Calculated properties

calcite-type VBO3 in R-3c (start: r²SCAN+U) was studied in DFT (r²SCAN+U), where its Hubbard-corrected r2SCAN band gap underlying one-shot GW equals 1.04 eV. Within r²SCAN+U, K2Mg3Ge5O14 in P-1 (no spin) is found to have a theoretical density of 3.95 g/cc. Ga$_{3}$CuTi$_{5}$ in P6$_{3}$/mcm, no. 193 was studied in r2SCAN, where its principal plasma energy ratio ħω_p,mid/ħω_p,max equals 0.49, its total solar absorptance of a smooth, flat surface equals 46 %, its visible light transmittance of a film 200 nm thick equals 0.00 %, its −Re(ε)/Im(ε) at a wavelength of 555 nm equals 0.00, its reflectance at 555 nm equals 45 % and its ΔR between polarizations at 555 nm equals 4 points. Within Boltzmann equation in r²SCAN, Al$_{2}$GeS in I$\bar{4}$2d, no. 122 is found to have an off-diagonal share of the lattice thermal conductivity at room temperature from r2SCAN Boltzmann transport of 1.00 %, an anisotropy factor κ$_{lat}$(max)/κ$_{lat}$(min) at room temperature from the BTE with the r2SCAN meta-GGA of 1.06, a lowest directional κ$_{L}$ at room temperature (r2SCAN, phonon BTE) of 16.37 W m-1 K-1, a mean relative spectral width of the phonon modes at room temperature from Boltzmann transport theory at the r²SCAN level of 0.70 %, an orientation-averaged phonon thermal conductivity at room temperature from r²SCAN Boltzmann transport calculations of 16.71 W m-1 K-1 and a r²SCAN κ$_{l}$,avg at room temperature and grain size d = 20 nm of 3.66 W m-1 K-1. Within r²SCAN+rVV10, CaHgSn in P63mc is found to have a plasma frequency for light polarized along a of 1.80 eV, an ω$_{p}$,b of 1.80 eV, an ω$_{p}$ (E ∥ c) of 1.12 eV and a largest principal value of the plasma frequency tensor of 1.80 eV. The (110) surface plane of HgAgTlSe$_{3}$ in Cm, no. 8 was studied in r²SCAN+rVV10, where its surface energy per unit area equals 0.41 J/m². Fe$_{4}$O$_{5}$ in Cmcm, no. 63 was studied in r2SCAN, where its K$_{0}$ equals 204 GPa. Measurements on it find a bulk modulus of 190 GPa (single-crystal and powder X-ray diffraction in neon). Ag2In2TeS3 in C2 was studied in r²SCAN+rVV10, where its r2SCAN-BTE κ$_{l}$ ∥ a at room temperature equals 0.69 W m-1 K-1, its component of the lattice thermal conductivity tensor along b at room temperature (DFT-r2SCAN, BTE) equals 0.50 W m-1 K-1, its c-axis κ$_{lat}$ at room temperature from first-principles Boltzmann transport (r²SCAN) equals 0.65 W m-1 K-1, its Λ at κ$_{cum}$/κ$_{L}$ = 0.5 (r2SCAN phonon BTE, 300 K) equals 5.4 nm, its isotopically pure average lattice thermal conductivity at room temperature (r2SCAN, BTE) equals 0.59 W m-1 K-1 and its four-phonon scattering rate of heat-carrying phonons normalized to their total rate at room temperature (Boltzmann equation, r2SCAN functional) equals 32.3 %. Within r2SCAN, Zn$_{3}$K$_{2}$SiAs$_{4}$ in Ibam, no. 72 (temperature: 300) is found to have a lattice thermal conductivity along the most conductive direction at room temperature (BTE, r2SCAN) of 2.00 W m-1 K-1, an isotopically pure average lattice thermal conductivity at room temperature (r2SCAN, BTE) of 1.57 W m-1 K-1, a four-phonon scattering rate of heat-carrying phonons normalized to their total rate at room temperature (Boltzmann equation, r2SCAN functional) of 11.8 %, a Λ at κ$_{cum}$/κ$_{L}$ = 0.5 (r2SCAN phonon BTE, 300 K) of 13.4 nm, a r2SCAN-BTE κ$_{l}$ ∥ a at room temperature of 2.00 W m-1 K-1 and a component of the lattice thermal conductivity tensor along b at room temperature (DFT-r2SCAN, BTE) of 1.99 W m-1 K-1. Within r2SCAN, TaCu$_{2}$KSe$_{4}$ in Ama2, no. 40 is found to have a mean atomic volume of 26.3 Å^3/atom. Experiment gives it a volume of 25.52 Å³/atom (diffraction). Within r²SCAN+rVV10, In$_{4}$Te$_{3}$S$_{2}$ in C2/m, no. 12 is found to have a ΔH$_{f}$ of -0.49 eV atom⁻¹. Within Boltzmann equation in r²SCAN, Cu2CdGeTe4 in I-42m (temperature: 300) is found to have an isotropic average of the lattice thermal conductivity at room temperature at the r2SCAN level of 5.31 W m-1 K-1, a lowest directional κ$_{L}$ at room temperature (r2SCAN, phonon BTE) of 4.60 W m-1 K-1, an anisotropy factor κ$_{lat}$(max)/κ$_{lat}$(min) at room temperature from the BTE with the r2SCAN meta-GGA of 1.23, a mean relative spectral width of the phonon modes at room temperature from Boltzmann transport theory at the r²SCAN level of 1.60 % and an off-diagonal share of the lattice thermal conductivity at room temperature from r2SCAN Boltzmann transport of 1.48 %. Sn$_{4}$Cu$_{4}$Ho$_{3}$ in C2/m, no. 12 was studied in r2SCAN, where its plasma energy ħω_p (r2SCAN) equals 3.17 eV, its ρ(300 K) for 8 nm × 8 nm wire from r2SCAN equals 33.8 micro-ohm cm, its phonon-limited resistivity at 77 K from the Ziman formula (r2SCAN) equals 4.35 micro-ohm cm, its Drude mean free time of electrons at room temperature from the r2SCAN functional equals 21.8 fs, its phonon-limited (1/ρ)(dρ/dT) at room temperature from r2SCAN equals 0.348 % per K and its resistivity anisotropy ρ$_{max}$/ρ$_{min}$ equals 2.36. Al$_{2}$SbAs in I$\bar{4}$2d, no. 122 (temperature: 300) was studied in Boltzmann equation in r²SCAN, where its orientation-averaged phonon thermal conductivity at room temperature from r²SCAN Boltzmann transport calculations equals 43.53 W m-1 K-1, its lowest directional κ$_{L}$ at room temperature (r2SCAN, phonon BTE) equals 40.73 W m-1 K-1, its anisotropy factor κ$_{lat}$(max)/κ$_{lat}$(min) at room temperature from the BTE with the r2SCAN meta-GGA equals 1.10, its mean relative spectral width of the phonon modes at room temperature from Boltzmann transport theory at the r²SCAN level equals 0.23 % and its off-diagonal share of the lattice thermal conductivity at room temperature from r2SCAN Boltzmann transport equals 0.48 %. FeCs$_{3}$O$_{3}$ in P2$_{1}$/c, no. 14 was studied in HSE06, where its calculated E$_{g}$ (direct) equals 3.51 eV. PtLa$_{2}$O$_{4}$ in Cmce, no. 64 was studied in BSE on r²SCAN, where its linear dichroism at the O 1s absorption edge equals 0.96 Mb and its energy of the first O K-edge peak below the conduction band minimum (BSE) equals -3.3 eV. Pd$_{3}$Te$_{8}$ in R$\bar{3}$, no. 148 was studied in r2SCAN, where its ΔH$_{f}$ equals -0.23 eV atom⁻¹. Ta$_{4}$BaO$_{6}$ in P4/mmm, no. 123 was studied in r2SCAN, where its shear modulus G equals 136 GPa and its Young's modulus of elasticity equals 338 GPa. InLa$_{2}$Sb$_{4}$ in P$\bar{4}$m2, no. 115 (wavelength: 555, thickness: 200) was studied in PBEsol, where its minimum principal-axis plasma energy ħω_p,min equals 1.72 eV, its principal plasma energy ratio ħω_p,mid/ħω_p,max equals 1, its reflectance at 555 nm equals 52 %, its −Re(ε)/Im(ε) at a wavelength of 555 nm equals 0.00, its lightness in CIE L*a*b* colour space equals 77.3 and its a* (+ red, − green) equals -3. Within r²SCAN+rVV10, the (001) surface of D022 NbAl3 in I4/mmm is found to have a surface energy per unit area of 2.46 J/m². Within r²SCAN+rVV10, CuAu-ordered InGaP2 in P-4m2 is found to have a magnetization M of 0.00 μB/atom. Al2SiTe in I-42d was studied in strained cells' levels (r²SCAN, without spin-orbit coupling), where its deformation potential constant E$_{1}$ for electrons equals 2.4 eV. Sr$_{3}$Ge$_{2}$P$_{4}$ in P2$_{1}$/c, no. 14 was studied in r²SCAN+rVV10, where its ΔH$_{f}$ equals -0.96 eV atom⁻¹. Rb$_{2}$S$_{2}$ in P$\bar{6}$2m, no. 189 was studied in r²SCAN+rVV10, where its magnetization M equals 0.00 μB/atom. Within r²SCAN+rVV10, Be$_{2}$MgSe$_{3}$ in Cmc2$_{1}$, no. 36 is found to have a ΔH$_{f}$ of -1.08 eV atom⁻¹. Within r2SCAN, a (021) slab of orthorhombic TbDy2Pd in Pnma is found to have a surface energy per unit area of 1.13 J/m². CrTiTaO6 in P42nm was studied in r²SCAN+U, where its theoretical density equals 6.48 g/cc and its signed distance to the hull of all other phases (positive above) equals -1 meV per atom. Within r²SCAN+rVV10, ScGeTe$_{4}$ in Cmc2$_{1}$, no. 36 is found to have a Λ at κ$_{cum}$/κ$_{L}$ = 0.5 (r2SCAN phonon BTE, 300 K) of 18.3 nm and a four-phonon scattering rate of heat-carrying phonons normalized to their total rate at room temperature (Boltzmann equation, r2SCAN functional) of 9.8 %. Within r2SCAN, Al$_{2}$Ru in I4/mmm, no. 139 is found to have a mean atomic volume of 13.7 Å^3/atom. Within Boltzmann equation in r²SCAN, MgMnTe2 in P-4m2 (remark: without scattering by spins) is found to have an anisotropy factor κ$_{lat}$(max)/κ$_{lat}$(min) at room temperature from the BTE with the r2SCAN meta-GGA of 1.08, a lowest directional κ$_{L}$ at room temperature (r2SCAN, phonon BTE) of 12.20 W m-1 K-1 and an isotropic average of the lattice thermal conductivity at room temperature at the r2SCAN level of 12.51 W m-1 K-1. Within G₀W₀@r²SCAN, Sn$_{4}$As$_{3}$ in R3m, no. 160 is found to have a G0W0 electron lifetime at 2 eV of 13.7 fs, a λ$_{IMFP}$ of electrons at an energy of 2 eV (G0W0) of 9.9 nm, a λ$_{IMFP}$ of electrons at an energy of 5 eV (G0W0) of 1.43 nm, an inelastic lifetime τ of 2 eV holes in the G0W0 approximation of 11.9 fs and a hot-hole inelastic mean free path λ$_{h}$ at 2 eV from one-shot GW of 7.4 nm. Within r²SCAN+D4, AlGeSe$_{3}$ in P$\bar{3}$1m, no. 162 is found to have a min. optical phonon freq. (Γ point) of 86 cm-1, a frequency of the highest optical mode at the Γ point (LO–TO splitting included) of 355 cm-1 and an out-of-plane static dielectric constant of 5.18.